Computed values

Calculations on WSi<sub>2</sub>N<sub>4</sub> [P6<sub>3</sub>/mmc, No. 194] with r2SCAN+rVV10 yield a theoretical VBM–CBM gap of 2.10 eV.
With HSE06, we obtain for wurtzite-derived BeCN<sub>2</sub> a theoretical VBM–CBM gap of 6.91 eV.
Calculations on BaCoSi<sub>2</sub>O<sub>6</sub> [C2/c, No. 15] with r2SCAN+U yield a crystal density of 4.07 g cm⁻³ and an energy relative to the most stable decomposition products of 37 meV/atom.
With r²SCAN, we obtain for NbRh<sub>2</sub>Zn [I4/mmm, No. 139] a magnetic moment of 0.00 μ_B/atom.
Calculations on NiMnO<sub>2</sub>(OH)<sub>2</sub> [P2<sub>1</sub>/c, No. 14] with r²SCAN yield a ΔH<sub>f</sub> of -1.46 eV atom⁻¹.
With r²SCAN, we obtain for Rb<sub>2</sub>AgFeF<sub>6</sub> [Fm-3m, No. 225] a ΔH<sub>f</sub> of -2.57 eV atom⁻¹.
Calculations on PdSnI<sub>6</sub> [R3, No. 146] with HSE06 yield a theoretical E<sub>g</sub>^dir of 0.66 eV.
With PBE, we obtain for Li<sub>5</sub>Co<sub>2</sub>Al<sub>3</sub> [P4/mmm, No. 123] a crystal density of 2.54 g cm⁻³, an energy relative to the most stable decomposition products of 30 meV/atom, a cohesive energy per atom of 3.10 eV atom⁻¹ and a N(E<sub>F</sub>) of 0.49 per eV per atom.
Calculations on Hg6B8O15 [P2/c] (compare: mixture) with PBEsol yield a V<sub>0</sub> (PBEsol) of 14.04 Å³ per atom and a PBEsol formation enthalpy ΔH<sub>f</sub> at 0 K of -1.744 eV atom⁻¹.
Calculations on Mn<sub>2</sub>Fe<sub>2</sub>PdZn [P4/nmm, No. 129] with r²SCAN yield a ΔH<sub>f</sub> of -0.17 eV atom⁻¹.
With r²SCAN, we obtain for ScTiFe<sub>4</sub> [F-43m, No. 216] a crystal density of 6.27 g cm⁻³, an energy relative to the most stable decomposition products of -8 meV/atom, a cohesive energy per atom of 4.78 eV atom⁻¹ and a N(E<sub>F</sub>) of 0.41 per eV per atom.
Calculations on TaVP [Pnma, No. 62] with r²SCAN yield a ΔH<sub>f</sub> of -0.91 eV atom⁻¹.
Measurements on B2O3 (amorphous) find a density of 1.8 g/cm³. Measurements on B2O3 (hexagonal, P3121) find a cohesive energy of 6.4718 eV per atom (0 K). With r²SCAN, we obtain for B<sub>2</sub>O<sub>3</sub> [C2, No. 5] a crystal density of 0.85 g cm⁻³, an energy relative to the most stable decomposition products of 41 meV/atom and a cohesive energy per atom of 6.68 eV atom⁻¹.
Calculations on Ca<sub>5</sub>Sb<sub>2</sub>Te<sub>3</sub>Cl<sub>10</sub> [R-3m, No. 166] with r2SCAN+rVV10 yield a volume per atom of 28.9 Å³ per atom.
With r2SCAN+U fit to orders, we obtain for CsVBr<sub>3</sub> [P6<sub>3</sub>/mmc, No. 194] (transition: Néel) a θ<sub>CW</sub> (fit to energies of magnetic configurations) of -339 K, a magnon bandwidth from energy mapping of 55 meV and a magnon velocity from energy mapping of 26.7 km/s.
With HSE06 with spin-orbit coupling, we obtain for LiCaN [Pnma, No. 62] a theoretical VBM–CBM gap of 2.40 eV.
Calculations on CsBO2 [Cmc21] with r²SCAN yield a theoretical VBM–CBM gap of 4.22 eV.
Calculations on Cs2CoO3 [Cmcm] with r2SCAN+U yield a crystal density of 4.61 g cm⁻³ and an energy relative to the most stable decomposition products of 19 meV/atom.
With r²SCAN, we obtain for half-Heusler NaMgP a crystal density of 2.05 g cm⁻³, an energy relative to the most stable decomposition products of 93 meV/atom and a cohesive energy per atom of 2.73 eV atom⁻¹.
Calculations on HfWTe [P4/nmm, No. 129] with r2SCAN+rVV10 yield a ΔH<sub>f</sub> of -0.33 eV atom⁻¹.
Calculations on Rb<sub>2</sub>AuAs [Cmcm, No. 63] with HSEsol yield a magnetic moment of 0.00 μ_B/atom.
Calculations on NaSrN [P-62m] with r²SCAN yield an elastic shear modulus of 30 GPa and a Young's modulus of elasticity of 76 GPa.
Calculations on LuOF [P4/nmm, No. 129] with r²SCAN yield a crystal density of 10.51 g cm⁻³ and an energy relative to the most stable decomposition products of 122 meV/atom.
Calculations on ZrCuSn [P6<sub>3</sub>mc, No. 186] with r²SCAN yield a crystal density of 8.06 g cm⁻³, an energy relative to the most stable decomposition products of 9 meV/atom, a cohesive energy per atom of 4.71 eV atom⁻¹ and a N(E<sub>F</sub>) of 0.39 per eV per atom.
Calculations on Ca<sub>2</sub>Be(BO<sub>3</sub>)<sub>2</sub> [C2, No. 5] with r2SCAN+rVV10 yield an elastic shear modulus of 27 GPa and a Young's modulus of elasticity of 74 GPa.
Calculations on Cs2CrP2 [P42/m] with r2SCAN+rVV10 yield a volume per atom of 32.9 Å³ per atom.
In the lab, FeAsO4 (Imma) shows a volume of 13.14 Å³/atom (293 K, diffraction). Calculations on FeAsO<sub>4</sub> [P2<sub>1</sub>/c, No. 14] with r2SCAN+U yield a volume per atom of 15.0 Å³ per atom.
With r2SCAN+U, we obtain for La3CoO6 [Cmc21] a magnetic moment of 0.40 μ_B/atom.
With r²SCAN, we obtain for Mn<sub>2</sub>Ir<sub>4</sub>AlSb [P4/mmm, No. 123] a volume per atom of 14.6 Å³ per atom.
With HSE06, we obtain for LuAuTe2 [P-421m] a theoretical VBM–CBM gap of 0.86 eV.
Calculations on NaCo4S5 [R-3m] with r²SCAN yield a maximum atomic magnetic moment μ<sub>max</sub> of 2.06 μ_B, a magnetisation μ<sub>0M</sub> of 0.00 T and an abs(P(E<sub>F</sub>)) of 0.0 %.
Calculations on Tm(OH)2Cl [P21/m] with optB86b-vdW yield a crystal density of 5.79 g cm⁻³ and an energy relative to the most stable decomposition products of -40 meV/atom.